Co2FeGa [Fm-3m]; r²SCAN; magnetization M: 1.29 Bohr magnetons per atom; vs expt.: saturation moment per atom = 1.292 μB
Cd2SnO4 [Pbam]; revPBE+D3; enthalpy of formation: -1.32 eV atom⁻¹
LiZnN [F-43m]; rev-vdW-DF2; volume per atom: 9.8 Å³/atom; vs expt.: volume = 9.67 Å³/atom (diffraction)
NaOsO3 [Pnma]; r2SCAN+D4; spin magnetic moment μS on the osmium atom: 1.03 Bohr magnetons; vs expt.: ordered moment = 1 μB (perovskite, for Os)
lithium calcium osmium oxide LiCa₃OsO₆ [R3̄c]; r2SCAN+D4; longitudinal sound speed: 6.17 km s⁻¹; shear sound velocity: 3.49 km s⁻¹; θD: 503 K
indium arsenide InAs; HSEsol; static dielectric constant ε0: 14.7; vs expt.: static permittivity = 15.2 (300 K)
NiTi austenite; r2SCAN+D4; bulk modulus B: 176 GPa; vs expt.: bulk modulus = 140 GPa (B2)
cesium mercury chloride Cs₂HgCl₄ [Pnma]; B3LYP; volume per atom: 41.4 Å³/atom; vs expt.: volume = 35.76 Å³/atom (295 K, diffraction)
A15 V₃Ge; optB88-vdW; volume per atom: 13.4 Å³/atom; vs expt.: volume = 13.48 Å³/atom (diffraction)
CuBaSF [P4/nmm], geometry optimized with r2SCAN; PBEsol-1/2; computed E_gap: 2.78 eV; vs expt.: band gap = 3.2 eV (optical measurement)
orthorhombic Mo₂C; r2SCAN0; a-axis lattice constant: 4.681 Å; cell parameter along the b axis: 5.995 Å; unit-cell edge length c: 5.182 Å; vs expt.: a = 4.733, b = 6.029, c = 5.205 Å (orthorhombic beta phase, 300 K, Pbcn setting, powder XRD, on the paper's own axes)
Fe-Al compound Fe₃Al [Fm3̄m]; GGA-PBEsol; second-order elastic constant C33: 242 GPa; second-order elastic constant C44: 158 GPa; second-order elastic constant C66: 158 GPa; vs expt.: C44 = 138 GPa (sound velocities)